- GaAlAsSb (R3m), +1.5% shear strain between [11-20] and [0001]: PBEsol0 calculated VBM–CBM gap 1.11 eV
- BeZn3S4 (R3m, no. 160), +2.4% uniaxial deformation along [1-100], cell otherwise fixed: DFT (r2SCAN) low-frequency dielectric constant 8.7
- Heusler FeCo2Ge (Fm-3m, no. 225): DFT (r2SCAN) total magnetic moment per atom 1.50 μB per atom [expt.: saturation moment per atom 1.435 μB (full-Heusler)]
- MgHf2In3 (P4/mmm, no. 123): OFR2 volume per atom 21.1 Å^3/atom